DFT results

Al2SnSi3O11 (P1) by SevenNet-0+D3(BJ) (machine-learned potential) → G_VRH 29.80 GPa, Young's modulus (Voigt–Reuss–Hill average) 76.21 GPa, maximum zone-centre phonon frequency ω_max of the modelled cell 1085 cm⁻¹, Poisson's ratio νH in the Hill approximation 0.279
zinc-blende cadmium selenide (F4̄3m), uniaxial strain ∥ [111]: -2.4%, transverse dimensions constant by DFT-PBEsol → computed smallest valence-to-conduction band gap at the same k-point 0.453 eV; vs experimental value: unstrained CdSe (zincblende, F-43m): band gap 1.7 eV (300 K)
Ni₂CoGe₃ (P4/mmm) by PET-OMat-S (machine-learned potential) → C11 151.2 GPa, C12 114.9 GPa, C13 113.4 GPa, C33 134.1 GPa, C44 -16.67 GPa
ZnCd₃O₄ (P4̄3m) by DFT-PBEsol (remark: without LO-TO splitting) → highest optical phonon frequency at Γ 492 cm⁻¹
Sn₃Pb₃S₂Se₄ (P3̄m1), under uniaxial strain of +2.25% in the [11̄00] direction by PET-OMAD-S (machine-learned potential) (remark: without LO-TO splitting) → highest optical phonon frequency at Γ 208 cm⁻¹
AlPd (Pmmn) by hybrid DFT (HSE06) (remark: doubtful: it relaxed to a cell whose proportions differ from the given one's by over 8%) → computed VBM–CBM gap 0.0 eV
Ba2MgAl2As4 (C2/m) by DFT (r2SCAN) → D_calc 4.681 g cm⁻³, average nearest-neighbor distance 2.679 Å, a-axis lattice constant 15.88 Å, cell parameter along the b axis 4.057 Å, unit-cell parameter c 7.589 Å, angle between the a and c axes of the conventional cell 108.8 degrees
GeP (R-3m) by r2SCAN+D3(BJ) → average volume per atom 22 Å^3/atom; vs experimental value: GeP (C2/m): volume 20.75 Å³/atom (90 K, diffraction)
Al₄InP₂As₃ (R3m) by DFT (r2SCAN) → ΔEf -0.6 eV per atom
YCu (Pm-3m) by DFT-PBEsol → a-axis lattice constant 3.424 Å, D_calc 6.306 g cm⁻³, average nearest-neighbor distance 2.965 Å, average distance between Cu and its 8 nearest neighbours 2.965 Å; vs experimental value: a = 3.477 Å (300 K)
Pt₃Nb (I4/mmm) by MS-B86bl → electronic DOS in a window of about ±0.2 eV centered on the Fermi energy 0.490 states/eV per atom, Fermi velocity averaged over the Fermi surface 4.810 10⁵ m/s
Ni5Al3 (Cmmm), +3% biaxial strain in the (010) plane by DFT (r2SCAN) → a-axis lattice constant 6.787 Å, cell parameter along the b axis 7.139 Å, unit-cell parameter c 3.837 Å, D_calc 6.689 g cm⁻³, average nearest-neighbor distance 2.447 Å, distance from nickel to the closest atom in its first coordination shell 2.429 Å; vs experimental value: unstrained Ni5Al3 (Cmmm): density 6.7 g/cm³
Ru₉MoNb₂ (P3̄m1) by DFT (r2SCAN) → average volume per atom 14 Å^3/atom
AgCu₈ (I4/mmm) by hybrid DFT (HSE06) → ΔEf 0.0 eV per atom
Mg5Y (Cmmm), +2.4% shear strain between [001] and [100] by MEAM (force field) (remark: without LO-TO splitting) → highest optical phonon frequency at Γ 228 cm⁻¹
Ga₂Ni₂LaMg (P3̄m1) by DFT (LDA) → electronic DOS in a window of about ±0.2 eV centered on the Fermi energy 0.635 states/eV per atom